[PBE] gold indium antimonide Au4InSb in F-43m: cell volume per atom = 21.1 Å³/atom
[WC] magnesium zinc oxide MgZnO2 in P3m1: cell volume per atom = 11.8 Å³/atom
[PBEsol] O3-type NaCrS2: cell volume per atom = 17.4 Å³/atom; vs observed: volume = 17.77 Å³/atom (300 K, diffraction)
[PBEsol] Fe-Co-Ni compound Fe4Co3Ni in Cmmm, -1.5% biaxial strain in the (001) plane: cell volume per atom = 10.9 Å³/atom
[MACE-MPA-0 (machine-learned potential)] Zr3SiGe2O12 in P2: cell volume per atom = 19.7 Å³/atom
[r²SCAN] manganese platinum telluride MnPtTe2 in Pmma, +2% uniaxial strain along [100] (remark: doubtful: it relaxed to a cell whose proportions differ from the given one's by over 8%): cell volume per atom = 22.9 Å³/atom
[PBE] GeSc2Se2Te2 in I-4m2, +0.75% uniaxial strain along [100]: cell volume per atom = 26.8 Å³/atom
[PBE] HfTaCSi in R3m, -1.2% biaxial strain in the (0001) plane: cell volume per atom = 14.7 Å³/atom
[LDA] Ta in Im-3m: cell volume per atom = 17.2 Å³/atom; vs observed: volume = 18.01 Å³/atom (diffraction)
[PET-OMat-S (machine-learned potential)] Sn2CGe in Cm: cell volume per atom = 22.5 Å³/atom
[PET-OMat-S (machine-learned potential)] Th-Rh compound ThRh2 in P6_3/mmc, at 6 GPa: cell volume per atom = 18.5 Å³/atom; vs observed: ThRh2 (P63/mmc) at ambient pressure: volume = 18.09 Å³/atom (diffraction)
[PBEsol] scandium silver oxide ScAgO2 in P6_3/mmc: cell volume per atom = 13.6 Å³/atom